Simulation summary

K$_9$Pb intermetallic (space group P6$_3$/m, #176) was studied in r2SCAN, where its cell volume per atom equals 67.0 Å³ per atom. La$_2$IrSi (lanthanum iridium silicide) (space group I4$_1$md, #109) was studied in r2SCAN, where its net spin moment equals 0.00 μ_B/atom. Within vdW-DF-cx, ZrTiCl (zirconium titanium chloride) (space group P$\bar{3}$m1, #164) is found to have a cell volume per atom of 19.9 Å³ per atom. Within the RPA on the volume (on PBEsol's orbitals), MgSn$_2$F$_6$ (magnesium tin fluoride) (space group P2$_1$/c, #14) is found to have a RPA equilibrium volume of 17.20 Å³ per atom. SiC (space group P42/mnm) was studied in PBE, where its ρ equals 3.04 g/cm^3, its E$_{compound}$ − E$_{competing}$ phases equals 80 meV atom⁻¹ and its cohesive energy per atom equals 6.33 eV atom⁻¹. Experimentally, SiC (phase not stated) has a density of 3.22 g/cm³ (298 K). Experimentally, SiC (zincblende, F-43m) has a cohesive energy of 6.15 eV per atom. BaTi$_2$SnO$_6$ (barium titanium tin oxide) (space group I4mm, #107) was studied in r2SCAN, where its ΔH$_f$ equals -2.94 eV atom⁻¹. Ba$_2$Ge (barium germanide) (space group Pnma, #62) was studied in PBE, where its cell volume per atom equals 39.4 Å³ per atom. Experiment gives it a volume of 38.42 Å³/atom (diffraction). Pd$_5$CdAs (palladium cadmium arsenide) (space group P4/mmm, #123) was studied in r2SCAN, where its cell volume per atom equals 16.1 Å³ per atom. Within an optimally tuned hybrid (PBE-based, with a spin-orbit correction), cotunnite-type SrH2 (space group Pnma) is found to have a calculated E$_g$^dir − E$_g$ (optimally tuned hybrid) of 0.79 eV. Within PBE, monoclinic Nb6C5 (space group C2/m) is found to have a ΔH$_f$ of -0.62 eV atom⁻¹. Within r2SCAN, Li$_5$Mn$_3$Sb$_4$ (lithium manganese antimonide) (space group I$\bar{4}$2m, #121) is found to have a cell volume per atom of 22.6 Å³ per atom. Within r2SCAN, Sc$_4$Ru$_7$SiAs$_5$ (space group P4/nmm, #129) is found to have a ΔH$_f$ of -0.86 eV atom⁻¹. Within r2SCAN, La2U3O12 (space group P-3m1) is found to have a cell volume per atom of 13.7 Å³ per atom. 2H-BaNiO3 (space group P63/mmc) was studied in r²SCAN+U, where its incompressibility equals 99 GPa. LiBiF$_6$ (lithium bismuth fluoride) (space group R$\bar{3}$, #148) was studied in r²SCAN+rVV10, where its cell volume per atom equals 12.6 Å³ per atom. In experiments on it, the volume is 13.55 Å³/atom (diffraction). Within r²SCAN+rVV10, CrSCl (space group P3m1, #156) (remark: the magnetic order is undecided) is found to have a site magnetic moment (max.) of 2.78 μ_B, a saturation magnetisation μ_0M_s of 0.59 T and an energy advantage of parallel spin alignment over the best alternative arrangement of 0.0 meV per magnetic atom.